DFT results

compound, symmetry, case, theory, remark, result, lab value
monoclinic MgBa2O3, "C2/c, no. 15", "As(O) (site 1 of 4), 1/12 substitution", LDA, doubtful, net μ_spin per cell 0.500 μB; maximum atom-resolved spin moment 0.260 μB, -
ZrPd2, I4/mmm, "neutral C interstitial, 27-atom cell", HSE06, -, "near-Fermi-level density of states (DOS, window half-width ≈ 0.4 eV) 0.370 states/eV per atom", -
orthorhombic MoHfGe(001) slab, "Pnma, no. 62", slab thickness = 4.1 Å, r²SCAN, -, computed VBM–CBM gap 0.00 eV, -
1T-NbTe2, "P-3m1, no. 164", -, HSE06+D3(BJ), -, computed VBM–CBM gap 0.00 eV, "NbTe2 (C2/m): band gap = 0 eV (a metal, no gap)"
VS2N3Cl2, P-1, "neutral N vacancy (next to 1 S and 1 V), 32-atom cell, from the pure elements", SCAN+rVV10, doubtful: it includes the strain energy of another functional's geometry, E_form -0.14 eV, -
tetragonal RbO8, "P4/mmm, no. 123", "Li(i)^0, calculated in a cell of 36 atoms", HSEsol, -, "near-Fermi-level density of states (DOS, window half-width ≈ 0.4 eV) 0.325 states/eV per atom", -
orthorhombic SnIn2Pd2RhY3, "Amm2, no. 38", -, PET-OMat-S (machine-learned potential), -, Hill-averaged shear modulus G_H 35.69 GPa; Young's modulus E in the Hill approximation 94.60 GPa; ν (Hill average) 0.325; isotropic aggregate V_P 4.184 km s⁻¹; aggregate shear-wave velocity V_S 2.130 km s⁻¹; θ_D from elastic constants 254.3 K, -
orthorhombic AuRbSe, "Cmcm, no. 63", -, HSE06, -, a 6.911 angstrom; unit-cell parameter b 8.425 angstrom; cell length c 7.117 angstrom; ρ 5.793 g/cc; average nearest-neighbor distance ⟨d_NN⟩ 2.788 angstrom; smallest interatomic separation 2.433 angstrom, "a = 6.782, b = 8.332, c = 6.744 Å (diffraction, on the paper's own axes)"
Ba3SnCl2, Immm, "(001) surface, 13.7 Å film", HSE03, -, computed minimum direct band gap 0.395 eV, -
SnSi2N4, Cc, -, HSE06, -, computed largest E_g near the Fermi energy 3.722 eV; computed gap between the highest occupied and lowest unoccupied levels 3.722 eV, -
trigonal ordered Cd0.375Zn0.625S0.5Se0.5, "P3m1, no. 156", "V(Cd)^0 (site 2 of 3), calculated in a cell of 48 atoms", r²SCAN, -, mean radial shift ⟨Δr⟩ of the defect's first neighbours (negative if inward) -0.265 angstrom; largest host-atom relaxation distance 0.329 angstrom, -
tetragonal Mn2Ge(001) slab, "I4/mmm, no. 139", slab thickness = 12.3 Å, LDA, -, vacuum work function 4.55 eV, -
trigonal ordered Al0.75Ga0.25N, "P3m1, no. 156", "V(Al)^0 (site 3 of 3), vs. pure elements, 32 atoms/cell", GGA-PBEsol, doubtful, E_form 9.47 eV, -
CrB-type NiB, -, "P(B), 1/12 substitution", PBEsol+DMFT, -, maximum long-time d-shell magnetic moment in the paramagnetic phase 0.049 μB; largest instantaneous d-electron local moment 1.056 μB, -
rhombohedral Cu4CaAs2, "R-3m, no. 166", "Hg(Cu) (next to 4 As and 6 Cu), 1/16 substitution", r²SCAN, -, a 4.135 angstrom; cell length c 23.08 angstrom; mean distance between the dopant and its 10 nearest neighbours 2.755 angstrom; atomic volume change ΔΩ/Ω_0 2.664 %, -
trigonal Al3Y9N2, "P-3m1, no. 164", "Al(N)^0, calculated in a cell of 28 atoms", r²SCAN, -, mean radial shift ⟨Δr⟩ of the defect's first neighbours (negative if inward) 0.226 angstrom; largest host-atom relaxation distance 0.285 angstrom, -